Formula & Symmetry & System & Functional & Result & experiment \\
\hline
Se₆Br₂Cl₂ & P1̄ & - & r2SCAN+rVV10 & total magnetic moment per atom 0.00 μB/atom & - \\
LiSr₂RuO₆ (lithium strontium ruthenium oxide) & I4/m & - & PBE & V/N 12.3 Å3/atom & - \\
Fe₄SiO₅(PO₄)F & I4̄m2 & - & r2SCAN+U & ΔEf -2.21 eV/atom & - \\
Y₂Os₃B₅ (yttrium osmium boride) & C2 & - & PBE & volumetric mass density 9.66 g/cm³; energy above the lowest-energy combination of other phases 29 meV per atom; energy of cohesion 6.98 eV/atom; electronic density of states at the Fermi level N(EF) 0.33 per eV per atom & - \\
ThSeS & P21/m & - & r2SCAN+rVV10 & V/N 23.6 Å3/atom & - \\
Rb₂K₄Kr₃Te₃ & I4/mmm & - & r2SCAN & ΔEf -0.89 eV/atom & - \\
Sr₂CrRuO₆ (strontium chromium ruthenium oxide) & P4/mmm & - & r2SCAN & V/N 11.7 Å3/atom & - \\
silicon disulfide & Pna2₁ & - & HSE06+D3 & theoretical bandgap 4.09 eV & - \\
NaOH·2H₂O & Pmm2 & - & r2SCAN+rVV10, averaged at 300 K & average hole effective mass 2.97 m_e & - \\
Na2VO3 & Pnma & - & r2SCAN+U & volumetric mass density 3.30 g/cm³; energy above the lowest-energy combination of other phases 31 meV per atom & - \\
indium bismuthide & P4/nmm & - & r2SCAN+rVV10 & ΔEf -0.03 eV/atom & - \\
Cs₂NaFe₃O₆ (cesium sodium iron oxide) & C2 & - & r2SCAN & highest magnetic moment on any atom 3.48 μB; μ0M 0.00 T; ferromagnetic stabilization energy relative to the lowest competing magnetic order -465 meV per magnetic atom & - \\
B₂SeS & R3̄m & - & r2SCAN+rVV10 & theoretical bandgap 1.94 eV & - \\
FeTcO₄ (iron technetium oxide) & C2/m & - & HSE06 & HSE06 band gap 0.00 eV & - \\
HfMoSn₄ intermetallic & I4/mcm & - & r2SCAN & ΔEf -0.10 eV/atom & - \\
LiGa2IBr6 & P21 & - & r2SCAN+rVV10 & total magnetic moment per atom 0.00 μB/atom & - \\
K₂CoO₃ (potassium cobalt oxide) & Cmcm & double counting: fixed, kelvin: 600 & PBEsol+DMFT at 600 K with a fixed double counting, paramagnetic & effective mass enhancement from dynamical mean-field theory 2.9; DMFT electronic specific heat coefficient per formula unit 95.8 mJ/(mol K²); largest long-lived local moment along one axis in paramagnetic DMFT 1.3 μB; maximum root-mean-square z component of the instantaneous local moment in DMFT 1.98 μB & - \\
FeAsSe & Pmn2₁ & double counting: fixed, kelvin: 600 & PBEsol+DMFT at 600 K with a fixed double counting, paramagnetic & Eg (DMFT, paramagnetic) 0.0 eV; effective mass enhancement from dynamical mean-field theory 2.3; DMFT electronic specific heat coefficient per formula unit 22.1 mJ/(mol K²); largest long-lived local moment along one axis in paramagnetic DMFT 0.7 μB; maximum root-mean-square z component of the instantaneous local moment in DMFT 1.81 μB & FeAsSe (P21/c): band gap = 0.6 eV (Arrhenius slope of resistivity) \\
MgMnO₂ (magnesium manganese oxide) & C2/m & - & r2SCAN+U & volumetric mass density 4.54 g/cm³; energy above the lowest-energy combination of other phases 22 meV per atom & - \\
LaIrGe (lanthanum iridium germanide) & P4/nmm & - & PBE & V/N 22.3 Å3/atom & - \\
gadolinium dihydride & Fm3̄m & - & PBE & ΔEf -0.67 eV/atom & formation enthalpy = -196.2 kJ/mol (single crystal, 298 K) \\
barium titanium selenide & P6₃mc & - & r2SCAN+rVV10 & volumetric mass density 5.42 g/cm³; energy of cohesion 4.82 eV/atom & - \\
Mn2O(SO4) & C2/m & double counting: following, kelvin: 600 & PBEsol+DMFT at 600 K & DMFT magnetic-ion character of the band-edge states (lesser of the two edge values, 0 if there is no gap or a broad band defines it) 0.0 % & - \\
LiCaVO₄ (lithium calcium vanadium oxide) & I4̄ & - & r2SCAN+U & V/N 12.2 Å3/atom & - \\